Ti₂CS [P6₃/mmc] | r2SCANh | bulk modulus 195 GPa; vs observed: bulk modulus 191 GPa (powder, 298 K, high-pressure XRD)
1T-PtS2 [P-3m1] | RPBE (remark: it relaxed far from the starting structure; the highest of several in any direction) | long-wavelength LO phonon frequency ωLO 313 cm-1
AlSb [F-43m] | HSE06+D3 (remark: without LO-TO splitting) | highest Γ-point phonon frequency 333 cm-1; vs observed: highest zone-centre phonon 319 cm⁻¹ (infrared reststrahlen reflectivity)
NaCl-type KBr | r2SCAN | cohesive energy E_coh 3.08 eV/atom; vs observed: cohesive energy 142 kcal/mol (six-coordinate structure)
Li₂MoO₃(TeO₃) [P2₁/c] | revPBE+D3 | a-axis length 5.362 angstrom | b 13.002 angstrom | c 8.405 angstrom | unit cell parameter beta 124.82 deg
Ba₄Cu₃Ge₂₀ [Pm-3n] | vdW-DF2 | ΔEf -0.27 eV/atom
Fe3P [I-4] | BLYP | c33 226 GPa | c44 69.6 GPa | c66 71.3 GPa
β-KBH₄ | rev-vdW-DF2 | ΔEf -0.41 eV/atom; vs observed: KBH4 (Fm-3m): formation enthalpy -227.4 kJ/mol (298 K)
CsCl-type TmCd [Pm-3m] | revTPSS | volume per atom 24.2 A^3/atom; vs observed: volume 24.21 Å³/atom (diffraction)
Cu₃SbSe₄ [I-42m] | AM05 | ΔEf -0.15 eV/atom; vs observed: formation enthalpy -178 kJ/mol (at 298 K, by electromotive force measurements)
fcc Pt | revTPSS | a-axis length 3.915 angstrom; vs observed: a = 3.923 Å (cubic, 300 K)
Ta₂NiS₅ [Cmcm] | BEEF-vdW | volume per atom 21.3 A^3/atom